| formula | space group | case | theory | remark | result | expt. |
|---|---|---|---|---|---|---|
| Ga6P2As3Sb | Pmm2 | - | r2SCAN meta-GGA | - | formation energy -0.4 eV per atom | - |
| InCuCa2 | P4/mmm | - | PET-OMat-S (machine-learned potential) | - | shear modulus (VRH average) 21.95 GPa; polycrystalline Young's modulus (Hill) 54.97 GPa; elastic tensor component C11 55.00 GPa; elastic tensor component C12 22.98 GPa; elastic tensor component C13 27.83 GPa; elastic tensor component C33 68.55 GPa | - |
| ZrTiPdIn | P4mm | - | DFT (PBEsol) | - | DOS near E_F (about ±0.2 eV) 0.990 states/eV per atom; shear modulus (VRH average) 45.36 GPa; polycrystalline Young's modulus (Hill) 121.2 GPa; elastic tensor component C11 155.3 GPa; elastic tensor component C12 88.89 GPa; elastic tensor component C13 114.9 GPa | - |
| PdTi2 | P4/nmm | - | HSE06 hybrid DFT | - | formation energy -0.4 eV per atom | - |
| MnCo2Sn | Fm-3m | +1.5% biaxial strain in the (001) plane | r2SCAN meta-GGA | - | volume per atom 13 Å3/atom | unstrained MnCo2Sn (Fm-3m): volume = 13.57 Å³/atom (diffraction) |
| tungstia (WO3) | P21/c | [001], [010] shear strain component = +3.6% | HSE06 hybrid DFT | doubtful | energy difference ΔE with respect to the unstrained lattice 3.486 meV per atom; τ_shear 2.148 GPa | - |
| RbFeF6 | R-3m | - | DFT (PBEsol) | doubtful | hole effective mass m_h* harmonically averaged over directions 4.497 m0 | - |
| Na2H2ClF3 | Pm | under biaxial strain of +3% in the (001) plane | DFT (PBEsol) | without LO-TO splitting | top zone-centre optical mode 2088 cm⁻¹ | - |